Simulation summary

strontium iridium oxide (Sr<sub>6</sub>IrO) (P-31m), +0.8% uniaxial strain along [0001] by PBEsol => volume 38.6 Å³ per atom
yttrium indium aluminum nitride (YInAl<sub>2</sub>N<sub>4</sub>) (C2/m) by r2SCAN => volume 10.9 Å³ per atom
barium bismuth oxide (BaBi<sub>2</sub>O<sub>4</sub>) (Fd-3m) by MACE-MPA-0 (machine-learned potential) => volume 20.2 Å³ per atom
vanadium molybdenum oxide (VMo<sub>2</sub>O<sub>8</sub>) (P-3m1) by MACE-MPA-0 (machine-learned potential) (remark: doubtful: it relaxed to a cell whose proportions differ from the given one's by over 8%) => volume 18.0 Å³ per atom
cadmium mercury sulfide (Cd<sub>5</sub>Hg<sub>2</sub>S<sub>7</sub>) (R3m) by Stillinger-Weber (force field) => volume 24.9 Å³ per atom
rhodium tin germanide (Rh<sub>10</sub>SnGe<sub>5</sub>) (Pm), -1.5% biaxial strain in the (001) plane by PET-OMat-S (machine-learned potential) => volume 14.7 Å³ per atom
ScAgS<sub>2</sub>O<sub>8</sub> (C2/m) by MACE-MPA-0 (machine-learned potential) => volume 15.3 Å³ per atom
MnPd3Ni4 (Immm) by r2SCAN => volume 12.8 Å³ per atom
cesium zinc phosphide (CsZnP) (P-6m2) by r2SCAN+D3(BJ) => volume 27.7 Å³ per atom
iron cobalt nickel boride (FeCoNi<sub>6</sub>B<sub>4</sub>) (Amm2), at 12 GPa by PBEsol => volume 8.2 Å³ per atom
CdZnSr<sub>4</sub>Ge<sub>4</sub>O<sub>2</sub>S<sub>12</sub> (P-4) by MACE-MPA-0 (machine-learned potential) => volume 24.5 Å³ per atom
intermetallic V<sub>7</sub>Fe (I4/mmm) by HSE06 => volume 12.5 Å³ per atom
Ba3V2O7 (I4/mmm) by PET-OMat-S (machine-learned potential) => volume 14.6 Å³ per atom
In2Ga2Al3As7 (R3m) by PET-MAD-S 1.6 (machine-learned potential) => volume 24.4 Å³ per atom
intermetallic Ni<sub>2</sub>AuIn (F-43m) by LDA => volume 14.1 Å³ per atom
Si<sub>3</sub>GeC<sub>4</sub> (Amm2), at 3 GPa by r2SCAN => volume 11.0 Å³ per atom
PbBPO5 (P3121) by PET-MAD-S 1.6 (machine-learned potential) => volume 11.9 Å³ per atom [expt.: volume = 11.55 Å³/atom (diffraction)]
intermetallic BaNa<sub>4</sub>Y<sub>4</sub> (I4/mmm) by r2SCAN => volume 36.4 Å³ per atom
body-centered tetragonal Sn (I4/mmm) by WC => volume 26.4 Å³ per atom [expt.: volume = 29.51 Å³/atom (diffraction)]
palladium germanide (Pd<sub>7</sub>Ge) (Fm-3m), -1.2% biaxial strain in the (001) plane by GFN1-xTB (tight binding) => volume 15.3 Å³ per atom
barium platinum nitride (BaPtN) (P4<sub>2</sub>/mmc) by r2SCAN-L => volume 21.1 Å³ per atom
Co<sub>3</sub>GeO<sub>4</sub> (I-42m) by r2SCAN => volume 11.5 Å³ per atom
Fe<sub>2</sub>La<sub>2</sub>CSi<sub>2</sub> (C2/m) by PET-OMat-S (machine-learned potential) => volume 17.7 Å³ per atom
intermetallic Hf<sub>2</sub>Co (I4/mcm) by r2SCAN => volume 17.8 Å³ per atom